cyclohexasulfur (sulfur), at 0.5 GPa by DFT (LDA) (remark: without LO-TO splitting) -> maximum zone-center phonon frequency (no LO-TO splitting) 439 cm^-1; vs lab value: S (R-3) at ambient pressure: highest zone-centre phonon 471 cm⁻¹ (183 K, Raman)
ordered Mg0.4Cd0.6S0.2Se0.8 (space group R3m), +1.5% biaxial strain in the (0001) plane, other dimensions held by DFT-PBEsol (remark: without LO-TO splitting) -> maximum zone-center phonon frequency (no LO-TO splitting) 311 cm^-1
TaSi2C3 (space group P3m1), +2% uniaxial strain along [0001] by DFT-HSE06 (remark: without LO-TO splitting) -> maximum zone-center phonon frequency (no LO-TO splitting) 787 cm^-1
Hg2CuBS4 (space group I-4) by vdW-DF3-opt1 (remark: without LO-TO splitting) -> maximum zone-center phonon frequency (no LO-TO splitting) 602 cm^-1
2H-CuScO2 (space group P6_3/mmc) by DFT-r2SCAN (remark: without LO-TO splitting) -> maximum zone-center phonon frequency (no LO-TO splitting) 749 cm^-1
barium hafnium tin oxide (Ba3Hf2SnO9) (space group P-3m1) by DFT-PBEsol (remark: without LO-TO splitting) -> maximum zone-center phonon frequency (no LO-TO splitting) 791 cm^-1
ordered Cd0.8Zn0.2S (space group R3m) by DFT-r2SCAN (remark: without LO-TO splitting) -> maximum zone-center phonon frequency (no LO-TO splitting) 326 cm^-1
CsAcTeSe (space group R3m), -1% uniaxial strain along [11-20] by DFT-r2SCAN (remark: without LO-TO splitting) -> maximum zone-center phonon frequency (no LO-TO splitting) 133 cm^-1
Os-Ir compound OsIr7 (space group Fm-3m) by SevenNet-0 (machine-learned potential) (remark: without LO-TO splitting) -> maximum zone-center phonon frequency (no LO-TO splitting) 108 cm^-1
V2AlC MAX phase (space group P63/mmc), -0.5% biaxial strain in the (11-20) plane by DFT-r2SCAN (remark: without LO-TO splitting) -> maximum zone-center phonon frequency (no LO-TO splitting) 709 cm^-1
Cu-Ni-Al compound CuNi4Al5 (space group P4/mmm) by DFT-PBEsol (remark: without LO-TO splitting) -> maximum zone-center phonon frequency (no LO-TO splitting) 377 cm^-1
Tl4CdSb4S (space group R3m) by DFT-r2SCAN (remark: without LO-TO splitting) -> maximum zone-center phonon frequency (no LO-TO splitting) 242 cm^-1
Rh-Zn-Cu compound RhZnCu4 (space group F-43m) by HISS (remark: without LO-TO splitting) -> maximum zone-center phonon frequency (no LO-TO splitting) 377 cm^-1
BaO (space group P63/mmc) by DFT-r2SCAN (remark: without LO-TO splitting) -> maximum zone-center phonon frequency (no LO-TO splitting) 252 cm^-1; vs lab value: BaO (Fm-3m): highest zone-centre phonon 146 cm⁻¹ (infrared TO mode)
PbCdAg2S2Se2 (space group Fmm2), +2.4% shear strain between [100] and [010] by DFT-PBEsol (remark: without LO-TO splitting) -> maximum zone-center phonon frequency (no LO-TO splitting) 265 cm^-1
C (space group Fd-3m), -1.5% uniaxial strain along [110] by DFT-PBEsol (remark: without LO-TO splitting) -> maximum zone-center phonon frequency (no LO-TO splitting) 1348 cm^-1; vs lab value: unstrained C (diamond, Fd-3m): highest zone-centre phonon 1332 cm⁻¹ (single crystal, T2g, Raman)
platinum silicide (space group P4/nmm) by DFT (LDA) (remark: without LO-TO splitting) -> maximum zone-center phonon frequency (no LO-TO splitting) 395 cm^-1
Sc-Pt-Al compound Sc3Pt2Al (space group Immm) by MACE-MPA-0 (machine-learned potential) (remark: without LO-TO splitting) -> maximum zone-center phonon frequency (no LO-TO splitting) 342 cm^-1
InAl5As6 (space group C222) by DFT-r2SCAN (remark: without LO-TO splitting) -> maximum zone-center phonon frequency (no LO-TO splitting) 385 cm^-1
beta-indium monoselenide, +1% uniaxial strain along [11-20], other dimensions held by rVV10 (remark: without LO-TO splitting) -> maximum zone-center phonon frequency (no LO-TO splitting) 209 cm^-1; vs lab value: unstrained InSe (P63/mmc): highest zone-centre phonon 227 cm⁻¹ (micro-Raman at room temperature)
Mn-Rh-Ga compound MnRh2Ga (space group Fm-3m), -0.75% uniaxial strain along [001] by DFT-r2SCAN (remark: without LO-TO splitting) -> maximum zone-center phonon frequency (no LO-TO splitting) 246 cm^-1
Cd2Mg3S2Te3 (space group R3m), +1% biaxial strain in the (0001) plane by PET-MAD-S 1.6 (machine-learned potential) (remark: without LO-TO splitting) -> maximum zone-center phonon frequency (no LO-TO splitting) 312 cm^-1
calcium magnesium oxide (Ca3MgO4) (space group Cmmm), +0.8% uniaxial strain along [001] by DFT-r2SCAN (remark: without LO-TO splitting) -> maximum zone-center phonon frequency (no LO-TO splitting) 534 cm^-1
aluminum arsenate (space group Cmmm) by DFT-PBEsol (remark: without LO-TO splitting) -> maximum zone-center phonon frequency (no LO-TO splitting) 822 cm^-1
calcium pyrophosphate (space group C2/m) by DFT-r2SCAN (remark: without LO-TO splitting) -> maximum zone-center phonon frequency (no LO-TO splitting) 1106 cm^-1
Cs2Al2P2S (space group C2/m) by DFT-PBEsol (remark: without LO-TO splitting) -> maximum zone-center phonon frequency (no LO-TO splitting) 432 cm^-1
Cd2TlPN4 (space group Pmn21) by DFT-PBEsol (remark: without LO-TO splitting) -> maximum zone-center phonon frequency (no LO-TO splitting) 865 cm^-1
PtFe3 (space group R-3m) by EAM (force field) (remark: without LO-TO splitting) -> maximum zone-center phonon frequency (no LO-TO splitting) 261 cm^-1
Bi4Sb2S3 (space group P-3m1), +0.75% biaxial strain in the (0001) plane by HSE06+D3 (remark: without LO-TO splitting) -> maximum zone-center phonon frequency (no LO-TO splitting) 227 cm^-1
CrMoSi3C5 (space group R3m) by DFT-PBEsol (remark: without LO-TO splitting) -> maximum zone-center phonon frequency (no LO-TO splitting) 803 cm^-1
Ti4RhPd (space group P4/mmm), -3% biaxial strain in the (001) plane by DFT-PBEsol (remark: without LO-TO splitting) -> maximum zone-center phonon frequency (no LO-TO splitting) 331 cm^-1
Sc3SbSe2 (space group Immm), at 0.5 GPa by DFT-PBEsol (remark: without LO-TO splitting) -> maximum zone-center phonon frequency (no LO-TO splitting) 284 cm^-1